monoclinic GeAs (C2/m): calculated and measured properties

Electron mass. Calculations give 0.16 m_e with r²SCAN+rVV10 and 0.115 m_e with r²SCAN+D3(BJ). Experiment gives 0.18 m_e (single crystal, light holes, 120 K, time-resolved ARPES) and 0.55 m_e (single crystal, heavy holes, 120 K, time-resolved ARPES).